Simulation summary

| compound | space group | method | average volume per atom [Å³ per atom] | measured |
|---|---|---|---|---|
| Ga4AlInN6 | Cm | DFT-PBEsol | 11.9 | - |
| L12 PtFe3 | - | SevenNet-0 (machine-learned potential) | 13.1 | volume 12.97 Å³/atom (diffraction) |